Task: estimate the DFT-r2SCAN result for InAlSb2 (R3m).
Answer: theoretical E_gap 0.8 eV

Task: estimate the DFT-HSE06 result for MgWPt2 (P4/mmm).
Answer: theoretical E_gap 0.0 eV

Task: estimate the DFT-HSE06 result for ZnHgSe2 (Cm).
Answer: theoretical E_gap 0.9 eV

Q: What does DFT-r2SCAN give for Lu2SbO2 (I4/mmm) (with the lattice vectors of La2SbO2)?
A: The theoretical E_gap is 0.0 eV.

Task: estimate the DFT-HSE06 result for CdZn3Se4 (P-4m2) ((110) in-plane biaxial strain of +1.5%).
Answer: theoretical E_gap 1.9 eV
Experiment gives CdZn3Se4 (alloy, F-43m) a band gap of 2.46 eV (film, 15 K, photoluminescence).

Q: What does vdW-DF give for Ba3SrCd2S6 (Cm)?
A: The theoretical E_gap is 1.9 eV.

Q: What does LAK give for ScAgCuSi (F-43m)?
A: The theoretical E_gap is 0.0 eV.

Task: estimate the BLYP result for NiAlIn (F-43m).
Answer: theoretical E_gap 0.0 eV

Task: estimate the DFT-HSE06 result for ScNbO4 (scandium niobate) (Cmc21) ((001) in-plane biaxial strain of +1.6%).
Answer: theoretical E_gap 4.4 eV
Measurements on unstrained ScNbO4 (monoclinic wolframite-type, P2/c) find a band gap of 4.8 eV (powder, UV-vis diffuse reflectance).

Task: estimate the WC result for RbTcF6 (Fm-3m) (+3% (110) biaxial strain, out-of-plane dimension fixed).
Answer: theoretical E_gap 0.0 eV

Task: estimate the optB88-vdW result for ZnS (zinc sulphide) (P3m1) ((0001) in-plane biaxial strain of +1.6%).
Answer: theoretical E_gap 1.9 eV
Experimentally, unstrained ZnS (phase not stated) has a band gap of 3.6 eV (300 K).

Q: What does DFT-r2SCAN give for D019 Fe3Sn (P63/mmc) (+2.4% (0001) biaxial strain, out-of-plane dimension fixed)?
A: The theoretical E_gap is 0.0 eV.

Q: What does DFT (LDA) give for In3GaPAs3 (R3m)?
A: The theoretical E_gap is 0.0 eV.

Q: What does DFT-r2SCAN give for Cs3Rb3Cl2Br4 (C2)?
A: The theoretical E_gap is 4.9 eV.

Task: estimate the DSH result for Rb2HgTe (Fm-3m) (with the lattice vectors of K2HgTe).
Answer: theoretical E_gap 2.9 eV

Task: estimate the DFT-HSE06 result for AlO (aluminium monoxide) (Immm) (with the lattice vectors of GaO).
Answer: theoretical E_gap 3.5 eV